DFT results

Within PET-OMAD-S (machine-learned potential), Al₂Ga₄InN₈Sc [I4̄m2] is found to have an atomic volume of 12.0 Å³ per atom.
Within DFT-PBE, AuBiSe2 [P3m1] (at 8 GPa) is found to have an atomic volume of 23.4 Å³ per atom.
Within SevenNet-0 (machine-learned potential), LaTiAl2O6 [P-3m1] is found to have an atomic volume of 11.6 Å³ per atom.
perovskite BaO₃Sn was studied in DFT-PBE, where its atomic volume equals 14.6 Å³ per atom. Experiment gives it a volume of 13.87 Å³/atom (diffraction).
Within SevenNet-0 (machine-learned potential), Cu2HgSnO4 [I-42m] is found to have an atomic volume of 14.3 Å³ per atom.
Within EAM (force field), AlNi [C2/m] (+2% biaxial strain in the (010) plane) is found to have an atomic volume of 12.6 Å³ per atom. Experimentally, unstrained AlNi (Pm-3m) has a volume of 11.96 Å³/atom (diffraction).
C15 NaPt₂ was studied in PET-OMat-S (machine-learned potential), where its atomic volume equals 18.1 Å³ per atom. Experiment gives it a volume of 17.45 Å³/atom (diffraction).
MgZnO2 [P3m1] (-3.6% biaxial strain in the (0001) plane) was studied in DFT-PBEsol, where its atomic volume equals 11.3 Å³ per atom.
Within rVV10, BN₂Sb [Cm] is found to have an atomic volume of 13.2 Å³ per atom.
Cd₂IP [R3m] (+3% uniaxial strain along [1-100]) was studied in DFT (LDA), where its atomic volume equals 29.8 Å³ per atom.
Within DFT-PBEsol, GePd₂Pt₄Si₂ [Immm] (+3% uniaxial strain along [010]) is found to have an atomic volume of 15.7 Å³ per atom.
CdTe₂Zn [R3m] (+1% uniaxial strain along [11-20]) was studied in bond-order (force field), where its atomic volume equals 30.8 Å³ per atom.
NbAs [I41md] (-1% biaxial strain in the (001) plane) was studied in WC, where its atomic volume equals 17.2 Å³ per atom. Experimentally, unstrained NbAs (I41md) has a volume of 17.39 Å³/atom (diffraction).
Ir₃Ru₄ [P3m1] (at 3 GPa) was studied in DFT-PBEsol, where its atomic volume equals 13.5 Å³ per atom.
Within r2SCAN+D3(BJ), Sb₇Sn [R3m] is found to have an atomic volume of 30.2 Å³ per atom.
AsCd [Pbca] was studied in PET-OMAD-S (machine-learned potential), where its atomic volume equals 23.3 Å³ per atom.
Al₁₀MoW [P312] (-1% uniaxial strain along [11-20]) was studied in MACE-MPA-0 (machine-learned potential), where its atomic volume equals 15.1 Å³ per atom.
InGa3AlAs5 [Imm2] (Imm2 order with 20% unlike pairs) was studied in DFT-PBEsol, where its atomic volume equals 23.8 Å³ per atom.
Within DFT-PBEsol, MnW₃ [R3̄m] is found to have an atomic volume of 14.7 Å³ per atom.
Within DFT-PBE, Bi₂FeO₆Sc [R3] is found to have an atomic volume of 13.6 Å³ per atom.
Sc₂SeTe₂ [P6̄m2] (-1% biaxial strain in the (0001) plane) was studied in PET-OMAD-S (machine-learned potential), where its atomic volume equals 28.9 Å³ per atom.
Within MACE-MPA-0 (machine-learned potential), GeO₆Si₂ [C2] is found to have an atomic volume of 13.6 Å³ per atom.
Hf3Nb2Mo3N8 [Pm] (-1.5% uniaxial strain along [100]) was studied in PET-OMat-S (machine-learned potential), where its atomic volume equals 11.0 Å³ per atom.
Within PET-OMat-S (machine-learned potential), SrCa6Cd [P4/mmm] (-0.8% biaxial strain in the (001) plane) (remark: doubtful: it relaxed to a cell whose proportions differ from the given one's by over 8%) is found to have an atomic volume of 39.5 Å³ per atom.
Ta3NbO10 [Pmm2] (+1.5% uniaxial strain along [001]) was studied in PET-OMat-S (machine-learned potential), where its atomic volume equals 12.9 Å³ per atom.
Within GFN1-xTB (tight binding), CN₃V₄ [Pm3̄m] is found to have an atomic volume of 8.4 Å³ per atom.
AgGaO₆V₂ [P4/mmm] was studied in DFT-PBEsol, where its atomic volume equals 10.5 Å³ per atom.
wurtzite HgTe [P6₃mc] was studied in DFT-PBEsol (remark: doubtful), where its atomic volume equals 34.6 Å³ per atom. In the lab, HgTe (F-43m) shows a volume of 33.85 Å³/atom (diffraction).
O₉Pb₃Sn₂Zr [Pmm2] was studied in r2SCAN+rVV10, where its atomic volume equals 13.9 Å³ per atom.
Within DFT-PBEsol, wurtzite ZnTe [P63mc] is found to have an atomic volume of 27.9 Å³ per atom. When ZnTe (P63mc) is measured, the volume is 27.59 Å³/atom (diffraction).
Cd₂Se₂SnTe [Imm2] was studied in DFT-PBEsol, where its atomic volume equals 25.1 Å³ per atom.
Within SevenNet-0+D3(BJ) (machine-learned potential), AlAs₂Li₃Mo₂O₁₄ [P1̄] is found to have an atomic volume of 11.3 Å³ per atom. In the lab, it shows a volume of 11.31 Å³/atom (298 K, diffraction).